compound, space group, case, functional, remark, result, observed
CrS, P63/mmc, -, PBEsol, not the ground state, density ρ 5.226 g/cm³; mean nearest-neighbor separation 2.373 Å; a-axis length 3.350 Å; c lattice constant 5.496 Å; average distance from the S site to its 6 nearest neighbors 2.373 Å, "density 4.85 g/cm³ (hexagonal), a = 3.455, c = 5.766 Å (NiAs type)"
MgCo4Ge, P-6m2, -, WC, -, magnetic moment 0.7 μB/atom, -
Al2ZnO4, Fd-3m, fixed ZnGa2O4 cell, SevenNet-0 (machine-learned potential), -, Hill-averaged shear modulus GH 75.74 GPa; VRH-averaged elastic modulus E 190.2 GPa; elastic constant C11 188.6 GPa; elastic constant C12 100.0 GPa; elastic constant C44 108.5 GPa; Poisson's ratio from the Hill-averaged bulk and shear moduli 0.255, "unstrained Al2ZnO4 (Fd-3m): Young's modulus 230 GPa (ceramic); unstrained Al2ZnO4 (gahnite, Fd-3m): shear modulus 95.1 GPa (Voigt-Reuss-Hill average, Brillouin scattering); unstrained Al2ZnO4 (spinel, Fd-3m): C11 295 GPa (single crystal, 298 K, Brillouin scattering), C12 163 GPa (single crystal, 298 K, Brillouin scattering), C44 139 GPa (single crystal, 298 K, Brillouin scattering)"
AlLa3C, Pm-3m, "(001) biaxial strain, ε = -3%", PBEsol, "doubtful: the k-mesh, or the interpolation on it, may be too coarse", electronic density of states near the Fermi level (within about 0.2 eV) 0.760 states/eV per atom, -
VS2, -, "two-dimensional structure, +3% in-plane uniaxial strain perpendicular to the shortest lattice vector", revPBE, without LO-TO splitting, maximum zone-center phonon frequency (no LO-TO splitting) 405 cm-1, -
CrP, P63/mmc, -, PBE, -, electronic density of states near the Fermi level (within about 0.2 eV) 0.602 states/eV per atom; mean magnitude of the group velocity on the Fermi surface 3.536 10⁵ m/s, -
Ga3Fe3N4Cl4, Imm2, -, PBE, -, calculated band gap 0.0 eV, -
AlInAsSb, P3m1, -, MS2, doubtful: it includes the strain energy of another functional's geometry, formation energy -0.2 eV/atom, -
TaAlBa2O6, Fm-3m, relaxed from C2/m, PBEsol, -, "relative total energy (Fm-3m phase taken as zero) 0.01 meV per atom; Poisson's ratio from the Hill-averaged bulk and shear moduli 0.252; speed of sound (longitudinal, polycrystalline) 6.406 km s⁻¹; aggregate shear-wave velocity VS 3.690 km s⁻¹; θD^el 525.6 K", -
ordered Sc0.25In0.75N, P3m1, -, PET-MAD-S 1.6 (machine-learned potential), -, formation energy -0.6 eV/atom, -
LaFe3B4O12, R32, -0.75% biaxial strain in the (0001) plane, PBEsol, not the ground state, V/N 10 A^3/atom, unstrained LaFe3B4O12 (R32): volume 10.09 Å³/atom (diffraction)
BaSeS, Cc, -, PBEsol, -, V/N 31 A^3/atom, -
MnP, Pnma, -, PBEsol, -, magnetic moment 0.6 μB/atom, saturation moment per atom 0.6 μB (low-temperature saturation value)
NbTaAg2O6, R3, -, SevenNet-0 (machine-learned potential), -, softest optical mode frequency at q = 0 (negative if unstable) 49.22 cm-1, -
8H-SiC, -, "(0001) biaxial strain, ε = +0.8%", PBE, -, a-axis length 3.125 Å; c lattice constant 20.24 Å; density ρ 3.111 g/cm³; mean nearest-neighbor separation 1.904 Å; shortest Si–X distance (X in the first shell) 1.902 Å; longest center-to-vertex distance in the Si coordination polyhedron 1.911 Å, "unstrained SiC (8H1 (ccch stacking), P63mc): a = 3.079, c = 20.147 Å; unstrained SiC (hexagonal, P63mc): density 3.16 g/cm³"
ZrPtS4, P2/c, at 1 GPa, r2SCAN+D3(BJ)-ATM, -, hole effective mass (harmonic mean over directions) 0.746 m_0, -
HfZrN2F2, P-4m2, +1% uniaxial strain along [110], PBEsol, -, low-frequency dielectric constant 32, -
Ga4C, P-43m, -, LDA+SOC, -, electronic density of states near the Fermi level (within about 0.2 eV) 0.314 states/eV per atom, -
Hf3Nb2O10, I4/mmm, -, r2SCAN, -, V/N 10 A^3/atom, -
Ba2SbTaS6, R-3, -, PET-OMat-S (machine-learned potential), -, elastic constant C11 83.38 GPa; elastic constant C12 65.39 GPa; elastic constant C13 41.97 GPa; elastic constant C33 79.41 GPa; elastic constant C44 -6.21 GPa, -
Al7Li, P-6m2, -, r2SCAN, -, electronic density of states near the Fermi level (within about 0.2 eV) 0.353 states/eV per atom, -
pyrite-type ZnSe2, Pa-3, -1% uniaxial strain along [110], PET-OMat-S (machine-learned potential), -, ΔE vs. the undeformed cell 0.446 meV per atom; uniaxial normal stress (compression negative) -0.676 GPa, -
Ti2MoSi6, P-3m1, at a pressure of 5 GPa, PBE, -, a-axis length 3.532 Å; c lattice constant 12.76 Å; density ρ 4.338 g/cm³; mean nearest-neighbor separation 2.414 Å; average distance from the Ti site to its 8 nearest neighbors 2.599 Å, -
GeSiO4, Cmmm, +1.12% shear strain between [001] and [100], MACE-MPA-0+D3(BJ) (machine-learned potential), -, ΔE vs. the undeformed cell 0.753 meV per atom; stress in shear 2.473 GPa, -